monoclinic AlGa2N3 (space group Cc, #9), -1.5% [100] uniaxial strain, lateral dimensions fixed by PBE0@PBE => theoretical VBM–CBM gap 4.55 eV; vs measured: AlGa2N3 (alloy, P63mc): band gap 4.09 eV (film, photoluminescence peak)